- WMoCo6 (space group P-6m2), at 5 GPa: PBE cell volume per atom 11.3 Å³/atom
- orthorhombic HgCdPBr (space group Pmm2), at a pressure of 4 GPa: PBEsol cell volume per atom 26.5 Å³/atom
- rhombohedral GeSi$_{2}$N$_{4}$ (space group R3m), +2.4% axial strain in the [1$\bar{1}$00] direction: GFN1-xTB (tight binding) cell volume per atom 9.6 Å³/atom
- tetragonal AgO (silver monoxide) (space group P4$_{2}$/mmc): PBEsol cell volume per atom 14.3 Å³/atom [measured: AgO (C2/c): volume = 13.31 Å³/atom (diffraction)]
- cubic Pd (palladium) (space group Fm$\bar{3}$m): AM05 cell volume per atom 14.6 Å³/atom [measured: volume = 14.71 Å³/atom (diffraction)]
- rhombohedral TiHfFe$_{2}$O$_{6}$ (space group R3), at a pressure of 3 GPa: MACE-MPA-0 (machine-learned potential) (remark: doubtful: it relaxed to a cell whose proportions differ from the given one's by over 8%) cell volume per atom 11.3 Å³/atom
- orthorhombic AlGaHf$_{2}$ (space group Cmmm): PET-OMAD-S (machine-learned potential) cell volume per atom 18.1 Å³/atom
- tetragonal Pd$_{3}$Pt$_{3}$La$_{2}$ (space group P$\bar{4}$m2), under biaxial strain of +2% in the (100) plane: PBEsol cell volume per atom 18.6 Å³/atom
- Fe2CoPd (space group P4/mmm): r2SCAN (remark: doubtful: it relaxed to a cell whose proportions differ from the given one's by over 8%) cell volume per atom 12.8 Å³/atom
- 2H-indium(III) arsenide: TPSS cell volume per atom 29.2 Å³/atom [measured: InAs (F-43m): volume = 27.79 Å³/atom (diffraction)]
- orthorhombic NiCo$_{3}$Si$_{8}$ (space group Cmmm): PBE cell volume per atom 12.9 Å³/atom
- orthorhombic NiCoZnO$_{4}$ (space group Imma): PBE cell volume per atom 9.9 Å³/atom
- ScAlO3 (space group R3c), at 2 GPa: PBEsol cell volume per atom 9.6 Å³/atom [measured: ScAlO3 (Pnma) at ambient pressure: volume = 9.30 Å³/atom (diffraction)]
- rhombohedral Rh$_{6}$Fe$_{9}$Cr$_{2}$Tb$_{2}$ (space group R$\bar{3}$m): PBE cell volume per atom 14.5 Å³/atom
- CsCl-type ruthenium monoaluminide, at a pressure of 4 GPa: r2SCAN cell volume per atom 13.0 Å³/atom [measured: RuAl (Pm-3m) at ambient pressure: volume = 13.39 Å³/atom (diffraction)]
- tetragonal V$_{2}$ErYO$_{8}$ (space group I$\bar{4}$): PBEsol cell volume per atom 11.6 Å³/atom
- hexagonal Pd$_{2}$Ge (space group P6$_{3}$/mmc): PBEsol cell volume per atom 14.6 Å³/atom
- rock-salt barium sulphide, at a pressure of 1 GPa: PBE cell volume per atom 33.3 Å³/atom [measured: BaS (Fm-3m) at ambient pressure: volume = 32.58 Å³/atom (diffraction)]
- hexagonal Ni$_{6}$TaHf (space group P$\bar{6}$m2), under biaxial strain of -1% in the (11$\bar{2}$0) plane: PBEsol cell volume per atom 12.0 Å³/atom
- 1T-hafnium disulphide (space group P$\bar{3}$m1): LDA cell volume per atom 20.7 Å³/atom
- Al4Sb3P (space group P-43m), -3% biaxial strain in the (001) plane: PET-OMat-S+D3(BJ) (machine-learned potential) cell volume per atom 25.8 Å³/atom
- tetragonal SrMgO$_{4}$ (space group I422): PBE cell volume per atom 11.9 Å³/atom
- NbCrN2 (space group P3m1): PBEsol cell volume per atom 11.4 Å³/atom
- monoclinic WSnO$_{5}$ (space group Cc), at a pressure of 4 GPa: PBEsol cell volume per atom 11.6 Å³/atom
- cubic GaMnPt$_{2}$ (space group Fm$\bar{3}$m): r2SCAN cell volume per atom 14.8 Å³/atom
- monoclinic Sn$_{3}$Ge$_{8}$Si$_{3}$ (space group Cm), +2.25% axial strain in the [001] direction: GFN1-xTB (tight binding) cell volume per atom 25.4 Å³/atom
- cubic BaZrO3 (space group Pm-3m), +1.2% uniaxial strain along [111]: revPBE cell volume per atom 15.5 Å³/atom [measured: unstrained BaZrO3 (Pm-3m): volume = 14.73 Å³/atom (diffraction)]
- trigonal Bi$_{2}$Te (space group P$\bar{3}$m1), under biaxial strain of +1.5% in the (0001) plane: PBE cell volume per atom 35.9 Å³/atom
- Li2PdIn (space group F-43m): MACE-MPA-0 (machine-learned potential) cell volume per atom 16.6 Å³/atom
- orthorhombic Ga$_{3}$As$_{2}$Sb (space group Imm2): PBE cell volume per atom 25.7 Å³/atom
- CuInAl4S8 (space group R3m), -1% biaxial strain in the (11-20) plane: SevenNet-0 (machine-learned potential) cell volume per atom 18.6 Å³/atom
- trigonal Mo$_{2}$SSe$_{3}$ (space group P$\bar{3}$m1), under biaxial strain of -0.75% in the (0001) plane: PBE+D3(BJ) cell volume per atom 18.9 Å³/atom